Computed values

Task: estimate the GGA-PBEsol result for the (110) surface of ZrHfN2 (P4/mmm) (6.8 Å film).
Answer: D(E) averaged from about 0.2 eV below to about 0.2 eV above EF 0.352 states/eV per atom

Q: What does GGA-PBEsol give for the (110) face of half-Heusler MnNiAs (10.0 Å thick film)?
A: The D(E) averaged from about 0.2 eV below to about 0.2 eV above EF is 0.389 states/eV per atom and the maximum site-projected spin moment is 3.813 μ_B.

Q: What does RPBE give for RuCoGaAl (#99)?
A: The D(E) averaged from about 0.2 eV below to about 0.2 eV above EF is 0.596 states/eV per atom and the mean carrier speed at the Fermi energy is 3.576 10⁵ m/s.

Task: estimate the r2SCAN meta-GGA result for a sheet of BiSbSe3 (R3m) (2 layers) (remark: doubtful).
Answer: ionisation energy 5.46 eV

Task: estimate the HSE06 hybrid DFT result for the (11-20) face of Na3ClI2 (#164) (8.8 Å thick film).
Answer: ionisation energy 6.53 eV

Q: What does GGA-PBEsol give for the (100) face of CeGa2Al2 (#139) (4.2 Å thick film) (remark: doubtful: it includes the strain energy of another functional's geometry)?
A: The surface energy σ is 1.24 J/m².

Q: What does GGA-PBE give for Co2Ni2CuPd3 (#25)?
A: The net magnetic moment μ is 0.72 μB/atom.

Task: estimate the r2SCAN meta-GGA result for CsCl-type LiAg (Pm-3m).
Answer: ΔHf -0.16 eV per atom

Task: estimate the vdW-DF-cx result for a freestanding sheet of Sc2Se2Te.
Answer: ionisation energy 5.67 eV

Q: What does WC give for the (010) face of TiSi (#65) (8.4 Å thick film)?
A: The D(E) averaged from about 0.2 eV below to about 0.2 eV above EF is 0.876 states/eV per atom.

Task: estimate the PW91 result for PtPd2NiSi4 (#6) (remark: doubtful: it includes the strain energy of another functional's geometry).
Answer: ΔHf -0.51 eV per atom

Q: What does r2SCAN meta-GGA give for the (001) face of InI (#63) (4.7 Å thick film)?
A: The ionisation energy is 5.53 eV.

Task: estimate the GGA-PBEsol result for the (100) surface of BaMgGe (P4/nmm) (4.6 Å film).
Answer: surface energy σ 0.62 J/m²

Q: What does r2SCAN meta-GGA give for orthorhombic ZnSiN2 (Pna21)?
A: The computed max. energy gap near EF is 3.670 eV and the computed energy of the lowest unoccupied state relative to the highest occupied state is 3.670 eV.

Q: What does GGA-PBEsol give for HfTaC2 (P4/mmm)?
A: The C13 is 113.9 GPa, the C33 is 692.2 GPa, the C44 is 192.2 GPa, the VRH Poisson's ratio is 0.203, the longitudinal acoustic velocity (polycrystalline average) is 6.574 km/s and the polycrystalline transverse sound velocity is 4.013 km/s.

Task: estimate the GGA-PBEsol result for Ge at the B position (GeB) (site 2 of 4) in InAlB4N6 (#8) (1 in every 12 substituted).
Answer: computed energy of the lowest unoccupied state relative to the highest occupied state 0.000 eV

Q: What does GGA-PBE give for a film with its surfaces parallel to the (110) planes of NiFe (film thickness ~9 Å, {100}-oriented with respect to the parent cubic axes, Ru in place of the outermost Fe) (remark: doubtful)?
A: The D(E) averaged from about 0.2 eV below to about 0.2 eV above EF is 1.201 states/eV per atom.

Q: What does vdW-DF give for a freestanding sheet of ordered MoTe0.5S1.5 (#8) (layer count 1) (remark: doubtful)?
A: The ionisation energy is 5.13 eV.

Q: What does GGA-PBEsol give for the (10-10) face of cinnabar CdTe (5.2 Å thick film)?
A: The average nearest-neighbor distance ⟨dNN⟩ is 2.789 angstrom, the film thickness measured between the outermost atomic centers is 3.581 angstrom and the closest atom–atom distance is 2.781 angstrom.

Task: estimate the RPBE result for the (10-10) face of Zr3CN2 (#164) (8.5 Å thick film).
Answer: D(E) averaged from about 0.2 eV below to about 0.2 eV above EF 0.319 states/eV per atom

Q: What does GFN1-xTB (tight binding) give for a neutral Ge vacancy (VGe) (next to 1 Ge and 3 Si) in ordered Si0.5Ge0.5 (#160) (+2.4% biaxial strain in the (0001) plane (cubic {111}), 32-atom supercell)?
A: The computed energy of the lowest unoccupied state relative to the highest occupied state is 0.000 eV.

Task: estimate the WC result for the (001) face of Ta2C (#60) (5.4 Å thick film).
Answer: D(E) averaged from about 0.2 eV below to about 0.2 eV above EF 0.837 states/eV per atom

Q: What does RPBE give for the (10-10) face of Sc2VN3 (#164) (7.9 Å thick film)?
A: The D(E) averaged from about 0.2 eV below to about 0.2 eV above EF is 0.421 states/eV per atom.

Q: What does GGA-PBE give for Zn at the In position (ZnIn) in Sc2InN3 (#164) (1 in every 6 substituted)?
A: The lattice constant a is 3.230 angstrom, the unit-cell parameter c is 15.74 angstrom, the average distance from the dopant site to its 6 nearest neighbors is 2.314 angstrom and the per-atom volume change ΔV/V0 is -0.999 %.

Q: What does GGA-PBE give for a sheet of P (under +0.8% of biaxial strain in its plane)?
A: The lattice constant a is 3.326 angstrom, the unit cell dimension b is 4.660 angstrom and the distance between the outermost atomic planes is 2.099 angstrom.

Task: estimate the rev-vdW-DF2 result for BN (Fmm2).
Answer: cell volume per atom 9.0 Å³/atom
Experimentally, BN (F-43m) has a volume of 5.91 Å³/atom (diffraction).

Q: What does SCAN give for Bi at the Nb position (BiNb) (site 1 of 3) in TaNb5N6 (#155) (20% Bi substitution)?
A: The D(E) averaged from about 0.4 eV below to about 0.4 eV above EF is 0.313 states/eV per atom.

Task: estimate the GGA-PBEsol result for the (100) face of CaMnCoP2 (#119) (7.6 Å thick film) (remark: doubtful).
Answer: work function 4.21 eV

Task: estimate the optB88-vdW result for Mg8SnSi2Ge (#139).
Answer: cell volume per atom 22.9 Å³/atom

Task: estimate the GGA-PBE result for the (010) face of B2NAs (#12) (6.5 Å thick film).
Answer: average nearest-neighbor distance ⟨dNN⟩ 1.611 angstrom, film thickness measured between the outermost atomic centers 6.058 angstrom and closest atom–atom distance 1.436 angstrom

Task: estimate the PBEsol+D3(BJ) result for neutral Sb on the Li site (SbLi) in LiSbBr4 (#166) (relative to the pure elements, supercell of 24 atoms) (remark: doubtful: it includes the strain energy of another functional's geometry).
Answer: defect formation energy 0.49 eV

Task: estimate the DFT-LDA result for a freestanding sheet of 2H-WSSe (layer count 1) (remark: doubtful).
Answer: EA 3.65 eV